DFT results

Formula	Space group	System	Theory	Average volume per atom [A^3/atom]	experiment
Fe1 Hf3 Si3	C2/m	-	r2SCAN	16.0	-
Lu1 Si2	I4/mmm	-	r2SCAN	17.9	Lu1 Si2 (P6/mmm): volume 16.31 Å³/atom (diffraction)
Fe1 Ru1	Pmma	spin-paired calculation	r2SCAN	11.8	-
C2 Ti3	P3̄m1	-	r2SCAN	12.1	-
Au8 Sb1 Zn2	C2/m	-	r2SCAN	17.9	-
Lu2MnTiO6	P21/c	-	HSE06	11.4	-
Ge1 Se2	Fdd2	-	r2SCAN	30.6	-
ordered CdSe₀.₅S₀.₅	Pna2₁	-	HSE06	27.2	-
HgZn16Be15Se32	I-4	-	B3LYP	21.0	-
Ga1 Rb1 Sn3	I4mm	-	r2SCAN+rVV10	29.4	-
Bi3 S6 Te1	P1̄	-	r2SCAN+rVV10	26.5	-
Cd1 Tc2 Ti3	P4/mmm	-	r2SCAN	16.1	-